crystal, space group, measured, theory, volume per atom [Å³ per atom]
tetragonal NaCuO, I4/mmm, volume = 15.27 Å³/atom (diffraction), DFT (r2SCAN), 14.9
trigonal AuInSe2, P3m1, -, DFT-PBE, 29.6